According to r2SCAN+rVV10, a cubic TmMg (111)/cubic NiAl (111) stack, fit 3 has an ideal work of separation (W<sub>sep</sub>) of 3.31 J m-2, a shortest film–substrate distance of 2.52 Å and a junction contact potential of -1.49 eV.

According to r2SCAN+rVV10, an orthorhombic LaAsTe (001)/tetragonal K<sub>2</sub>HgO<sub>2</sub> (001) stack, fit 2 has an ideal work of separation (W<sub>sep</sub>) of 0.614 J m-2, a shortest film–substrate distance of 2.36 Å and a dipole potential step across the interface of 3.28 eV.

At the r2SCAN+rVV10 with HSE06 band edges level, the tetragonal Sn (100)/monoclinic Cu<sub>2</sub>SiS<sub>3</sub> (010) interface (remark: this method failed a lab check: a barrier's change between two metals on one substrate) shows an n-SBH of 1.58 eV and a p-SBH of 0.925 eV.

According to r2SCAN+rVV10, a cubic TiN (100)/orthorhombic BaGeO<sub>3</sub> (001) stack has a shortest film–substrate distance of 2.20 Å and a dipole potential step across the interface of 1.63 eV.

At the r2SCAN+rVV10 level, a fcc Pt (111)/bcc Nb (110) stack shows an ideal work of separation (W<sub>sep</sub>) of 5.57 J m-2, a shortest film–substrate distance of 2.52 Å and a junction contact potential of 0.999 eV.

According to r2SCAN+rVV10, As<sub>2</sub>SO<sub>6</sub> (2L) (remark: this method failed a lab check: normal stiffness) has an interfacial normal stiffness of 83.6 GPa/nm.

At the r2SCAN level, the Ca/InP (100) contact shows an interfacial energy per unit area (γ<sub>int</sub>) of -2.88 J m-2.

According to r2SCAN, a CrIr electrode on a-ZrO<sub>2</sub> (remark: a learned potential made the glass) has a work function Φ of the detached electrode of 4.44 eV and a work of adhesion W<sub>ad</sub> for rigid separation of 2.74 J m-2.

At the r2SCAN+rVV10 level, HfS2 on PtS2 shows an interlayer binding energy per unit area of 14.4 meV/Å², a separation between the two sheets of 3.30 Å and an interlayer dipole step of 0.0143 eV.

At the r2SCAN+rVV10 with HSE06 band edges level, the cubic Mg<sub>2</sub>Sn (111)/cubic CaO (100) interface shows a valence band step from the substrate to the film of 3.85 eV and a conduction band step from the substrate to the film of -1.43 eV.

At the HSE06 + spin-orbit coupling level, GaAs<sub>1−x</sub>Sb<sub>x</sub> (x = 0.625)/In<sub>x</sub>Al<sub>1−x</sub>As (x = 0.4375) on a (001) InP substrate shows a conduction band step from the first layer to the second layer of 0.0557 eV, a valence band step from the second layer to the first layer of 0.824 eV, a calculated bandgap of the first layer of 0.648 eV and a calculated bandgap of the second layer of 1.53 eV.

According to r2SCAN+rVV10, for its lowest face, Nb<sub>3</sub>Te<sub>4</sub> (P6<sub>3</sub>/m) has a surface energy of 0.66 J m-2 and a work function Φ of 4.21 eV.

When Sc2Si2O7 (C2/m) is measured, the Young's modulus is 229 GPa (beta (type C), ceramic, 300 K, nanoindentation). At the r2SCAN level, thortveitite (Sc<sub>2</sub>Si<sub>2</sub>O<sub>7</sub>) (C2/m) shows a G-modulus of 78 GPa and an elastic modulus (E) of 204 GPa.

According to r2SCAN+rVV10 with HSE06 band edges, the hexagonal Ti<sub>2</sub>InN (0001)/orthorhombic InS (101) interface (remark: this method failed a lab check: a barrier's change between two metals on one substrate) has an n-SBH of 0.670 eV and a p-SBH of 1.22 eV.

At the r2SCAN+rVV10 level, a tetragonal BaNb<sub>4</sub>O<sub>6</sub> (001)/cubic GaAs (110) stack shows a shortest film–substrate distance of 2.74 Å and a dipole potential step across the interface of -1.84 eV.

At the r2SCAN+rVV10 level, a fcc Al (100)/tetragonal SrGa<sub>4</sub> (101) stack, fit 4 shows an ideal work of separation (W<sub>sep</sub>) of 1.70 J m-2, a shortest film–substrate distance of 2.45 Å and a junction contact potential of 0.333 eV.

According to r2SCAN, ScFeAl (Amm2) has a formation enthalpy of -0.37 eV/atom.

At the r2SCAN+rVV10 level, an orthorhombic Nb<sub>2</sub>C (100)/rhombohedral ScBO<sub>3</sub> (10-14) stack shows a shortest film–substrate distance of 2.06 Å and a dipole potential step across the interface of 0.0163 eV.

According to r2SCAN+rVV10, a cubic Mg<sub>2</sub>Ge (110)/monoclinic Cu<sub>2</sub>GeSe<sub>3</sub> (010) stack has an ideal work of separation (W<sub>sep</sub>) of 1.22 J m-2, a shortest film–substrate distance of 2.41 Å and a dipole potential step across the interface of -0.959 eV.

At the r2SCAN+rVV10 level, a CsCl-type PrCd (100)/rhombohedral CdCl<sub>2</sub> (0001) stack shows a shortest film–substrate distance of 2.80 Å and a dipole potential step across the interface of -1.24 eV.

At the r2SCAN+rVV10 with HSE06 band edges level, the InSe/MoTeS vdW heterojunction shows a conduction band step from the bottom layer to the top layer of 0.663 eV.

According to r2SCAN+rVV10, a rhombohedral InSe (0001)/cubic AlAs (111)A stack has an ideal work of separation (W<sub>sep</sub>) of 0.414 J m-2, a shortest film–substrate distance of 2.84 Å and a dipole potential step across the interface of -0.455 eV.

At the r2SCAN level, ZrSi<sub>2</sub>O<sub>6</sub> (C2/c) shows a W<sub>adh</sub> with Ru(0001) (DFT, r²SCAN) of 0.05 J m-2, an interfacial energy with Ru(0001) (r2SCAN) of 3.80 J m-2 and a wetting ratio with the ruthenium (0001) surface calculated using the r²SCAN meta-GGA of 0.01.

At the a dielectric-dependent hybrid + spin-orbit coupling level, CaTiO<sub>3</sub>/CaHf<sub>x</sub>Ti<sub>1−x</sub>O<sub>3</sub> (x = 0.5) on a (001) LaGaO<sub>3</sub> substrate (remark: this method failed a lab check: barrier for electrons) shows a conduction band step from the first layer to the second layer of 0.740 eV.

According to r2SCAN+rVV10, an ε-GaSe (0001)/orthorhombic La<sub>3</sub>TaO<sub>7</sub> (110) stack has an ideal work of separation (W<sub>sep</sub>) of 0.295 J m-2, a shortest film–substrate distance of 2.98 Å and a dipole potential step across the interface of 0.210 eV.

According to r2SCAN+rVV10 with HSE06 band edges, In2Se3-tet on Bi2Se3 (remark: unreliable, as it has next to no gap) has a conduction band step from the bottom layer to the top layer of 1.42 eV.

At the HSE06 with r2SCAN's spin-orbit shift level, Mo0.75W0.25Te2 on In2Se3-oct (remark: unreliable, as it has next to no gap) shows a calculated bandgap of the bottom layer of 1.50 eV and a calculated bandgap of the top layer of 1.33 eV.

At the r2SCAN+rVV10 level, a cubic TbHg (100)/orthorhombic BiInO<sub>3</sub> (110) stack (remark: this method failed a lab check: work of separation) shows an ideal work of separation (W<sub>sep</sub>) of 4.19 J m-2.

According to r2SCAN+rVV10 with HSE06 band edges, Fm-3m LaN(100) on I-42d CuInS2(110) has a valence band step from the substrate to the film of -0.308 eV and a conduction band step from the substrate to the film of -0.855 eV.

At the r2SCAN with HSE06 band edges level, a W<sub>3</sub>Ru electrode on a-ZrO<sub>2</sub> (remark: a learned potential made the glass; doubtful) shows a p-SBH of 3.78 eV.

At the r2SCAN level, Mn<sub>5</sub>Ge (Cmmm) shows a calculated electronic band gap of 0.00 eV.

At the r2SCAN+rVV10 level, P-6m2 WC(10-10) on R-3m BaNiF6(11-20) (remark: this method failed a lab check: work of separation) shows an ideal work of separation (W<sub>sep</sub>) of 0.853 J m-2.